Simulation summary

Cs2NaMnF6 (Fm-3m)
functional: DFT (PBEsol)
net spin moment: 0.40 μB per atom

Hf2Ag (I4/mmm), under 1.5 GPa
functional: rev-vdW-DF2
remark: without LO-TO splitting
highest phonon wavenumber at q = 0 (without LO–TO splitting): 162 cm^-1

Mg2GeZnO4 (P4mm)
functional: SevenNet-l3i5 (machine-learned potential)
incompressibility: 40 GPa

NbCoAl2 (P4/mmm), spin-polarized, FM
functional: DFT-LDA
DOS within ~0.4 eV of E_F: 0.801 states/eV per atom
largest local spin magnetic moment μ_spin: 0.000 μB

NaScSn2O6 (I-42m)
functional: SevenNet-l3i5 (machine-learned potential)
lowest optical phonon frequency at Γ (imaginary shown as negative): -241.6 cm^-1

Pb3CdSSe3 (R3m), ε_biax = +2% in the (0001) plane, all other strains zero
functional: DFT (PBEsol)
conduction-band effective mass: 0.13 mₑ

lithia (Li2O) (Fm-3m), +1.2% biaxial strain parallel to (110)
functional: rigid-ion Morse (force field)
elastic strain energy: 1.601 meV per atom
mean in-plane normal stress in the tension-positive convention: 2.566 GPa

CoNiSi4 (R-3m), -0.75% [11-20] uniaxial strain
functional: DFT (PBE)
cell volume per atom: 13.0 Å³/atom

GaAlPSb (Pmm2)
functional: DFT (PBEsol)
incompressibility: 66 GPa

PdZn (R-3m)
functional: MACE-MPA-0 (machine-learned potential)
cell volume per atom: 15.0 Å³/atom
experimental value: PdZn (P4/mmm): volume = 14.06 Å³/atom (diffraction)

TiBiFe2O6 (R3), under 3 GPa
functional: HSE06 hybrid DFT
remark: not the ground state
net spin moment: 0.90 μB per atom

Sc2Bi2Te3 (R-3m)
functional: PBE+D3(BJ)
ΔE_f: -0.82 eV per atom

Sb2TiAlO6 (Pmm2)
functional: DFT-LDA
calculated energy band gap: 0.00 eV

Cd4SSe3 (P3m1)
functional: r2SCAN meta-GGA
cell volume per atom: 28.0 Å³/atom

arsenic(III) chloride (AsCl3) (R-3), under 1 GPa
functional: LDA (VWN)
calculated minimum direct energy gap: 3.409 eV

WZ aluminum arsenide
functional: WC
cell volume per atom: 22.9 Å³/atom
experimental value: AlAs (F-43m): volume = 22.67 Å³/atom (diffraction)